r2SCAN+U predicts that TlTiF4 (C2/c) has a mean atomic volume of 15.5 Å3/atom.
r2SCAN+U predicts that MgNiPuO6 (C2/c) has a mean atomic volume of 11.3 Å3/atom.
r2SCAN gives Ti3Ag (P4/nmm) a mean atomic volume of 17.2 Å3/atom. As measured, Ti3Ag (P4/mmm) has a volume of 17.31 Å³/atom (diffraction).
r2SCAN+rVV10 predicts that Lu5Au2Te2 (Cmce) has a mean atomic volume of 25.0 Å3/atom. Measurements on Lu5Au2Te2 (Cmce) find a volume of 25.13 Å³/atom (293 K, diffraction).
r2SCAN predicts that Ta2Co2RuIrZn2 (P-4m2) has a mean atomic volume of 13.9 Å3/atom.
r2SCAN+rVV10 gives Sc2TeS2 (Immm) a mean atomic volume of 24.8 Å3/atom.
r2SCAN predicts that Ag2Cr2SnS6 (C2/m) has a mean atomic volume of 22.4 Å3/atom.
r2SCAN+rVV10 predicts that PtPTe (Pbcn) has a mean atomic volume of 22.8 Å3/atom.
r2SCAN+rVV10 predicts that CeYbPo3 (Cmcm) has a mean atomic volume of 35.2 Å3/atom.
r2SCAN gives RbCuC2 (P4/mmm) a mean atomic volume of 24.9 Å3/atom. Experimentally, it has a volume of 24.47 Å³/atom (diffraction).
r2SCAN predicts that Mg3Ru3Ge2Si (P-62m) has a mean atomic volume of 14.9 Å3/atom.
r2SCAN predicts that Na4P4O12·4H2O (P-1) has a mean atomic volume of 11.4 Å3/atom. Experimentally, Na4P4O12·4H2O (P-1) has a volume of 11.60 Å³/atom (diffraction).
r2SCAN+rVV10 predicts that Cs3Hg2Br5Cl2 (I4/mmm) has a mean atomic volume of 35.7 Å3/atom.
r2SCAN+rVV10 gives KTlCdSe2 (C2/m) a mean atomic volume of 31.2 Å3/atom.
r2SCAN gives Nb6Co16Ge7 (Fm-3m) a mean atomic volume of 12.7 Å3/atom.
r2SCAN+U predicts that CuCdF4 (I4/mcm) has a mean atomic volume of 12.2 Å3/atom. As measured, CuCdF4 (I4/mcm) has a volume of 12.21 Å³/atom (293 K, diffraction).
r2SCAN predicts that LiPd4P2 (Cmmm) has a mean atomic volume of 15.2 Å3/atom.
r2SCAN+rVV10 predicts that C15H12BrN3O (P-1) has a mean atomic volume of 9.8 Å3/atom.
r2SCAN+rVV10 predicts that La3PtBi (Pnma) has a mean atomic volume of 32.2 Å3/atom.
r2SCAN predicts that Y3CoAg (P-1) has a mean atomic volume of 24.9 Å3/atom.
r2SCAN gives Ti2Nb3Al4 (C2/m) a mean atomic volume of 16.6 Å3/atom.
r2SCAN gives SrRh2Zn5 (Immm) a mean atomic volume of 18.6 Å3/atom.
r2SCAN+U gives K3VF6 (C2/m) a mean atomic volume of 16.5 Å3/atom.
r2SCAN predicts that Ca2HgAsP (Cmc21) has a mean atomic volume of 24.6 Å3/atom.
r2SCAN gives Ti3Zn2O (P4132) a mean atomic volume of 13.2 Å3/atom.
r2SCAN gives Cs3Zn2PaO6 (P-3m1) a mean atomic volume of 21.6 Å3/atom.
r2SCAN gives Na4AcO4 (C2/m) a mean atomic volume of 16.9 Å3/atom.
r2SCAN predicts that Lu2In (P63/mmc) has a mean atomic volume of 25.9 Å3/atom.
r2SCAN gives NbO2 (C2) a mean atomic volume of 12.9 Å3/atom. In the lab, NbO2 (I41/a) shows a volume of 11.68 Å³/atom (diffraction).
r2SCAN predicts that Ba2Ni3Ga5 (Ibam) has a mean atomic volume of 20.3 Å3/atom.
r2SCAN+rVV10 predicts that Na2TlReCl8 (P2/m) has a mean atomic volume of 25.7 Å3/atom.
r2SCAN predicts that Ir3InB (Pm-3m) has a mean atomic volume of 14.2 Å3/atom.